Computed values

[HSE06+D3(BJ)] tricarbon disulfide (Cmce): calculated Eg (direct) = 2.605 eV
[r2SCAN-L] Cu₂HgSiSSe₃ (Cm): calculated Eg (direct) = 0.285 eV
[vdW-DF3-opt1] InSnGaF₆ (P3): calculated Eg (direct) = 3.182 eV
[PBEsol+D3(BJ)] bismuth oxyselenide (I4/mmm): calculated Eg (direct) = 1.380 eV
[B3LYP] SiGe (P4̄m2), biaxial ε∥ = +1.5%, (100) plane: calculated Eg (direct) = 1.680 eV, median ħω of optical transitions = 5.028 eV
[HSE06] gallium monophosphide (Pa3̄), at the lattice parameters of GaAs: calculated Eg (direct) = 0.607 eV; vs lab value: unstrained GaP (F-43m): smallest direct gap = 2.77 eV (298 K, spectroscopic ellipsometry)
[r2SCAN] RbLi₃Ga₄H₄ (Pm): calculated Eg (direct) = 0.405 eV
[r2SCAN] 87R-SiC (R3m), +1.5% uniaxial strain along [1-100], other dimensions held: calculated Eg (direct) = 3.466 eV; vs lab value: unstrained SiC (cubic, F-43m): smallest direct gap = 6.0 eV (300 K)
[GW (G0W0 from r2SCAN)] KMg4PAs2 (P4/mmm), at 1 GPa: calculated Eg (direct) = 2.199 eV
[HSE06] Al₃Si₅N₉O (Pbcm): calculated Eg (direct) = 2.988 eV
[PBEsol] KNaZnCdSbAs (P3m1) (remark: doubtful: the gap is so narrow that the bands may be crossed or inverted): calculated Eg (direct) = 0.068 eV
[HSEsol+SOC] CsInHgSe₂ (Cmme) (remark: doubtful: the gap is so narrow that the bands may be crossed or inverted): calculated Eg (direct) = 0.136 eV
[RS-DDH] ZrGe₄SiN₈ (I4̄): calculated Eg (direct) = 3.297 eV
[optB86b-vdW] C₅H₉NSe₃S (P1): calculated Eg (direct) = 1.696 eV
[HSE06] C3NH5Br, sheet: calculated Eg (direct) = 5.188 eV
[HSE06+D3] lead(IV) fluoride (I4̄3m) (remark: doubtful: two programs disagree under rev-vdW-DF2): calculated Eg (direct) = 2.583 eV
[evGW@r2SCAN] NaNCO (R3m): calculated Eg (direct) = 9.023 eV
[HSE06] Sn3Ge5Te8 (Cm): calculated Eg (direct) = 0.289 eV
[HSEsol] Ge₂SnSi₃C₆ (P1): calculated Eg (direct) = 1.928 eV
[M08-HX] AuCl3 (P21/c), +1.5% shear strain between [001] and [010]: calculated Eg (direct) = 5.255 eV, median ħω of optical transitions = 11.24 eV
[r2SCAN] Rb₃K₂LiSb₂ (R3̄m): calculated Eg (direct) = 1.289 eV
[rev-vdW-DF2] trifluorophosphine sulfide (Pmn2₁), at 8 GPa: calculated Eg (direct) = 4.266 eV
[mBEEF] tetragonal bismuth(III) oxyiodide (P4/nmm): calculated Eg (direct) = 2.156 eV; vs lab value: smallest direct gap = 1.94 eV (298 K, optical absorption)
[HSE06] Cs3Rb2AuSbAs (R3m): calculated Eg (direct) = 1.769 eV, hole effective mass (harmonic mean over directions) = 0.999 m₀
[HSE06] BeHg₄Se₅ (I4̄), +1.6% (100) biaxial strain, out-of-plane dimension fixed: calculated Eg (direct) = 0.476 eV
[DD-r2SCANH] Cd4MgHgSe4Te2 (Pmm2), at 3 GPa: calculated Eg (direct) = 1.579 eV
[HSE06] Cd₂Zn₄S₅Te (P3), at the lattice parameters of Mg₂Zn₄S₅Te: calculated Eg (direct) = 2.821 eV
[HSE06] CuLi₂IrH₆ (P3̄m1): calculated Eg (direct) = 3.038 eV
[HSE06+D3(BJ)] C₁₀H₇Sb₃ (P1̄), at 1.5 GPa: calculated Eg (direct) = 0.709 eV
[RS-DDH] rock-salt yttrium(III) nitride (Fm3̄m), -1.5% (111) biaxial strain, out-of-plane dimension fixed: calculated Eg (direct) = 1.162 eV; vs lab value: unstrained YN (Fm-3m): smallest direct gap = 1.45 eV (powder, optical absorption edge)
[ωB97X] CdCN2 (R-3m), -1.6% biaxial strain in the (0001) plane: calculated Eg (direct) = 8.475 eV
[OFR2] Rb₂TeAt₆ (I4/m): calculated Eg (direct) = 1.402 eV